Computed values

- tetragonal TaPt₂ intermetallic (space group No. 139): rev-vdW-DF2 volume 16.2 Å³/atom [experiment: TaPt2 (Cmcm): volume 15.90 Å³/atom (diffraction)]
- tetragonal InNi₂Sn intermetallic (space group No. 123): DFT-PBEsol formation enthalpy -0.10 eV per atom
- hexagonal calcium silver antimonide CaAgSb (space group No. 186): DFT-PBEsol volume 24.0 Å³/atom [experiment: CaAgSb (Pnma): volume 24.75 Å³/atom (diffraction)]
- β-CsSiH₃: DFT-PBEsol volume 19.7 Å³/atom
- tetragonal SrTiO3 (space group I4/mcm), +2% uniaxial strain along [100]: DFT-HSE06 theoretical energy band gap 3.25 eV [experiment: unstrained SrTiO3 (perovskite, I4/mcm): band gap 3.26 eV (single crystal, 3 K, optical absorption)]
- orthorhombic hafnium zirconium nitride HfZr₂N₂ (space group No. 71): PET-MAD-S 1.6 (machine-learned potential) volume 14.5 Å³/atom
- rhombohedral In1 O6 Sc1 Sn1 Sr1 (space group No. 146): DFT-PBEsol elastic tensor component C33 202.7 GPa, elastic tensor component C44 56.39 GPa, Poisson's ratio from the Hill-averaged bulk and shear moduli 0.315, speed of sound (longitudinal, polycrystalline) 6.225 km s⁻¹, polycrystalline shear wave velocity 3.237 km s⁻¹, elastic-constant Debye temperature T_D 456.6 K
- orthorhombic SrZnInAl₂ intermetallic (space group No. 44): PET-OMAD-S (machine-learned potential) volume 22.1 Å³/atom